First-principles data

Compound	Symmetry	Case	Method	Remark	Result	experiment
orthorhombic OsAsP	Pmn21	-	r2SCAN	-	crystal density 10.31 g cm⁻³; energy relative to competing phases 3 meV atom⁻¹; cohesive energy 5.21 eV per atom	-
orthorhombic SnSi9	Imm2	(101) surface plane	r2SCAN	may be polar	surface energy per unit area 1.4 J/m^2	-
hexagonal InS	P63/mmc	-	r2SCAN+rVV10	-	weighted surface energy γ̄ (Wulff shape) 0.29 J/m^2; Wulff area ratio A_{hkl}/A_total for the dominant form 70 %; Wulff shape flatness 4.29; elongation of the Wulff polyhedron 1; equilibrium crystal shape (ECS) sphericity Ψ 0.66; 5 nm particle formation energy -0.609 eV per atom	-
Zn3IO6	R3	(21-31) surface	r2SCAN	perhaps lowered by a distortion	surface energy per unit area 0.7 J/m^2	-
DyPaO4	I41/amd	(111) surface	r2SCAN	-	surface energy per unit area 1.1 J/m^2	-
monoclinic CuTe	Cm	non-spin-polarized	r2SCAN	-	formation energy from the elements -0.1 eV per atom	CuTe (Pmmn): formation enthalpy = -23.5 kJ/mol, or -0.122 eV per atom (give or take 0.016, at 298 K, from the electromotive force of cells)
orthorhombic VFe3B4	Pmmn	-	r2SCAN	-	compression modulus 252 GPa	-
orthorhombic CsHf4Si6Te2	Cmmm	-	r2SCAN+rVV10	-	compression modulus 86 GPa	-